Formula & Symmetry & System & Theory & Mean atomic volume [Å³/atom] & experimental value \\
\hline
monoclinic Sb$_{2}$S$_{3}$ & C2/m & - & PBE+D3(BJ) & 23.9 & Sb2S3 (Pnma): volume 24.37 Å³/atom (diffraction) \\
monoclinic Hg$_{3}$K$_{2}$Ge$_{2}$Te$_{8}$ & C2 & - & PBE+D3(BJ) & 35.1 & - \\
monoclinic SnPdAg$_{2}$ & Pm & - & GGA-PBEsol & 17.2 & - \\
orthorhombic ordered SrZr$_{0.5}$Ti$_{0.5}$O$_{3}$ & Pmm2 & at a pressure of 4 GPa & r²SCAN & 13.0 & - \\
cubic Nb & Fm$\bar{3}$m & - & GGA-PBEsol & 18.1 & Nb (Im-3m): volume 18.56 Å³/atom (diffraction) \\
GaAlN2 & P3m1 & - & RPBE & 11.4 & - \\
cubic Mn & P4$_{1}$32 & - & GGA-PBEsol & 10.5 & Mn (I-43m): volume 12.20 Å³/atom (diffraction) \\
monoclinic NiTi$_{3}$Si$_{4}$ & Pm & - & PET-MAD-S 1.6 (machine-learned potential) & 14.1 & - \\
Ca6Sb3Br2Cl & P31m & - & r²SCAN & 35.7 & - \\
tetragonal AlRuBi$_{2}$O$_{6}$ & I4/m & - & MACE-MPA-0 (machine-learned potential) & 11.8 & - \\
Ag2LiScCl6 & Fm-3m & at 3 GPa & r²SCAN & 21.4 & - \\
rhombohedral Sn$_{3}$TiS$_{8}$ & R$\bar{3}$m & +2% strain applied along the [1$\bar{1}$00] axis & r²SCAN & 23.1 & - \\
orthorhombic NiPtW$_{2}$ & Pmmm & +0.5% biaxial strain parallel to (001) & GGA-PBEsol & 14.2 & - \\
monoclinic SnCdMg$_{2}$O$_{4}$ & Pm & at a pressure of 2 GPa & rev-vdW-DF2 & 12.7 & - \\
trigonal Si$_{2}$CGe & P3m1 & +0.5% biaxial strain parallel to (0001) & GGA-PBEsol & 15.0 & - \\
NbSiGeC & R3m & - & PET-OMAD-S (machine-learned potential) & 16.7 & - \\
rhombohedral Pd$_{2}$NdEu$_{2}$ & R$\bar{3}$ & - & PBE+U & 29.0 & - \\
trigonal Al$_{2}$GaAs$_{3}$ & P3m1 & - & GGA-PBEsol & 22.8 & - \\
rhombohedral MoWN & R3m & - & PET-OMAD-S (machine-learned potential) & 11.7 & - \\
anti-NiAs-type NbN & - & -1% biaxial strain parallel to (10$\bar{1}$0) & GGA-PBEsol & 10.3 & unstrained NbN (P63/mmc): volume 10.55 Å³/atom (diffraction) \\
trigonal Se & P3$_{1}$21 & -2.25% biaxial strain parallel to (0001) & revPBE+D3(BJ) & 23.3 & unstrained Se (P3121): volume 27.26 Å³/atom (diffraction) \\
orthorhombic ordered CoSn$_{0.5}$Si$_{0.5}$ & Imm2 & -3% biaxial strain parallel to (100) & GGA-PBE & 14.3 & - \\
tetragonal VNb$_{4}$N$_{5}$ & I4/mmm & - & PET-OMat-S (machine-learned potential) & 10.7 & - \\
trigonal ordered CdS$_{0.75}$Te$_{0.25}$ & P3m1 & -3.6% biaxial strain parallel to (0001) & vdW-DF-C09 & 26.2 & - \\